tetragonal CsRbLi₂S₂ in P4mm / optB88-vdW / mean atomic volume: 24.8 Å^3/atom
hexagonal SnSi₃ in P6̄m2 / GFN1-xTB (tight binding) / mean atomic volume: 24.2 Å^3/atom
orthorhombic CsBi₂F₇ in Cmmm, +0.75% uniaxial strain along [001] / PBEsol / mean atomic volume: 19.6 Å^3/atom
monoclinic fluorosulfuryl azide in Cc, at 0.5 GPa / HSE06+D3(BJ) / mean atomic volume: 13.9 Å^3/atom
orthorhombic TaZr₃Ga₂ in Fmm2 / MACE-MPA-0 (machine-learned potential) / mean atomic volume: 19.3 Å^3/atom
trigonal CdHg₅Te₆ in P3m1 / LDA / mean atomic volume: 33.9 Å^3/atom
Ti6PdPt in Pm-3 / PET-OMat-S (machine-learned potential) / mean atomic volume: 16.1 Å^3/atom
In3BN3P in P3m1, -1% biaxial strain in the (11-20) plane / HISS / mean atomic volume: 14.2 Å^3/atom
orthorhombic Hf₃Zr₂TiAu₃Cu₃ in Cmm2 / PBEsol (remark: doubtful: it relaxed to a cell whose proportions differ from the given one's by over 8%) / mean atomic volume: 17.4 Å^3/atom
cubic AuMgCuZn in F4̄3m / LDA / mean atomic volume: 14.2 Å^3/atom
rhombohedral ScAuS₂ in R3m / MACE-MPA-0 (machine-learned potential) / mean atomic volume: 21.1 Å^3/atom
ferroelectric sodium nitrite / AM05 / mean atomic volume: 13.7 Å^3/atom; vs measured: volume 13.00 Å³/atom (30 K, diffraction)
tetragonal RbLiMgTe₂ in I4̄m2 / SCAN / mean atomic volume: 32.1 Å^3/atom
trigonal AuAg₄In in P3m1 / OFR2 / mean atomic volume: 17.8 Å^3/atom
rhombohedral Ga₅AlP₂As₄ in R3 / HSE06 / mean atomic volume: 22.1 Å^3/atom
orthorhombic Ta₂ZnAl in Amm2, +1% biaxial strain in the (001) plane / BEEF-vdW / mean atomic volume: 16.8 Å^3/atom